Ga<sub>6</sub>BP<sub>6</sub>Sb (R3m) by PET-OMat-S (machine-learned potential) (remark: without LO-TO splitting) => highest-frequency Γ mode without LO–TO splitting 702 cm⁻¹
C<sub>10</sub>H<sub>10</sub>Br<sub>4</sub>N<sub>2</sub>Pt (C2/m) by rVV10 => mean atomic volume 13 Å3/atom
LaCu<sub>2</sub>O<sub>4</sub> (I4<sub>1</sub>/a) by r²SCAN => E<sub>f</sub> -1.9 eV/atom
RbNaCuP (P2<sub>1</sub>/m) by GGA-PBEsol => conduction-band effective mass 0.25 m₀
Na<sub>2</sub>ZnSnSe<sub>4</sub> (I-42m) by GGA-PBEsol => directionally averaged hole effective mass (harmonic mean) 0.588 m₀, arithmetic mean of the Voigt and Reuss shear moduli 12.57 GPa, Young's modulus (Voigt–Reuss–Hill average) 32.98 GPa, elastic tensor component C<sub>11</sub> 38.64 GPa, elastic tensor component C<sub>12</sub> 28.96 GPa
Cr<sub>2</sub>Ni<sub>2</sub>AgAu<sub>3</sub> (Fmmm) by r²SCAN => calculated bandgap 0.0 eV
Na2NiO2 (Immm), -1.5% biaxial strain in the (100) plane by r²SCAN => conduction-band effective mass 1.35 m₀
Ca4AgAuO6 (Cmcm), at 20 GPa by HSE06 => calculated direct gap E<sub>g</sub>,dir 2.672 eV
Xe (P63/mmc), at 1.5 GPa by rSCAN => calculated bandgap 6.9 eV [measured: Xe (Fm-3m) at ambient pressure: band gap 9.33 eV (limit of the j=3/2 exciton series)]
Ir2Pt7 (P-31m) by LDA => D(E) averaged from about 0.2 eV below to about 0.2 eV above E<sub>F</sub> 1.628 states/eV per atom
ScCrIr<sub>6</sub> (P4/mmm) by GGA-PBEsol => D(E) averaged from about 0.2 eV below to about 0.2 eV above E<sub>F</sub> 0.673 states/eV per atom, arithmetic mean of the Voigt and Reuss shear moduli 183.6 GPa, Young's modulus (Voigt–Reuss–Hill average) 460.0 GPa, elastic tensor component C<sub>11</sub> 558.6 GPa, elastic tensor component C<sub>12</sub> 117.2 GPa, elastic tensor component C<sub>13</sub> 240.0 GPa
LaRuIrAsP (Imm2) by HSE06 => D(E) averaged from about 0.4 eV below to about 0.4 eV above E<sub>F</sub> 0.340 states/eV per atom
BaSb<sub>3</sub> (P2<sub>1</sub>/c) by vdW-DF-C09 => mean atomic volume 35 Å3/atom
Ca<sub>2</sub>HfTiO<sub>6</sub> (I4/m), 1.5 GPa by HSE06 => volume strain ε<sub>V</sub> -0.819 %
Rb2MgMnF6 (Fm-3m), spins alternating (001) planes by r²SCAN => theoretical density 4.270 g/cm^3, average nearest-neighbor distance 2.202 Å
SnSeTe (C2/m) by rVV10 => D(E) averaged from about 0.2 eV below to about 0.2 eV above E<sub>F</sub> 0.537 states/eV per atom, arithmetic mean of the Voigt and Reuss shear moduli 11.83 GPa, Young's modulus (Voigt–Reuss–Hill average) 32.59 GPa, Poisson's ratio (Hill) 0.377, polycrystalline longitudinal elastic wave velocity v<sub>l</sub> 3.143 km s⁻¹, polycrystalline transverse sound velocity 1.397 km s⁻¹
InScB<sub>2</sub>N<sub>4</sub> (I-42m), fixed InGaB<sub>2</sub>N<sub>4</sub> cell by MACE-MPA-0 (machine-learned potential) => elastic tensor component C<sub>44</sub> 21.27 GPa, Poisson's ratio (Hill) 0.410, polycrystalline longitudinal elastic wave velocity v<sub>l</sub> 7.827 km s⁻¹, polycrystalline transverse sound velocity 3.054 km s⁻¹, Debye characteristic temperature from elastic data 489.6 K
Y<sub>4</sub>Al<sub>3</sub>N<sub>7</sub> (R3m) by HSE06 => calculated direct gap E<sub>g</sub>,dir 1.962 eV, directionally averaged hole effective mass (harmonic mean) 0.460 m₀
SiC (P-4m2), +0.5% biaxial strain parallel to (001) by N12 => D(E) averaged from about 0.2 eV below to about 0.2 eV above E<sub>F</sub> 0.209 states/eV per atom, strain energy 0.512 meV atom⁻¹, mean in-plane stress σ<sub>∥</sub> (positive = tensile) 1.676 GPa
MnNiGa4 (P4/mmm), on the lattice of MnNiSi4 by SCAN => D(E) averaged from about 0.2 eV below to about 0.2 eV above E<sub>F</sub> 0.364 states/eV per atom, degree of spin polarisation around E<sub>F</sub> -19.36 %, highest spin magnetic moment among all atomic sites 2.208 μB
Cl (P2<sub>1</sub>/c) by evGW0@r2SCAN => calculated direct gap E<sub>g</sub>,dir 5.110 eV
γ-Fe by r²SCAN (remark: doubtful: the cells may be in different spin or electronic states, so their differences needn't come from the stated change) => shortest Fe–neighbor distance in the first coordination shell 2.579 Å
KGaGeO<sub>4</sub> (C2) by MACE-MPA-0 (machine-learned potential) => E<sub>f</sub> -2.0 eV/atom
Pt<sub>2</sub>Cu<sub>2</sub>Ga (R-3m) by WC => D(E) averaged from about 0.2 eV below to about 0.2 eV above E<sub>F</sub> 0.555 states/eV per atom